Computed values

HSE06+D3 run on chalcanthite (CuSO4·5H2O) finished: Cu spin moment = 0.82 Bohr magnetons
r²SCAN run on β-AgI (space group P63mc) finished: E_f = -0.31 eV/atom [measured: formation enthalpy = -14.9 kcal/mol (hexagonal)]
GGA-PBE run on MgAl2O4 spinel (space group Fd-3m) (remark: the highest polar mode's) finished: TO phonon wavenumber at the Brillouin zone centre = 643 cm⁻¹
mBJ run on CsCuS6 (space group P-1), using the r2SCAN-rVV10 relaxed structure finished: calculated minimum direct band gap = 1.40 eV [measured: band gap = 2.2 eV]
rev-vdW-DF2 run on Li3Al2 (space group R-3m) finished: E_f = -0.20 eV/atom
B3LYP run on cuprous chromite (space group R-3m) finished: lattice parameter a = 3.017 Å, cell length c = 17.160 Å [measured: a = 2.975, c = 17.102 Å (mcconnellite)]
RPBE run on FeB-type YNi (space group Pnma) finished: average volume per atom = 21.0 Å³/atom [measured: volume = 20.34 Å³/atom (diffraction)]
OFR2 run on NbPt3 (space group P21/m) finished: average volume per atom = 15.5 Å³/atom [measured: volume = 15.35 Å³/atom (diffraction)]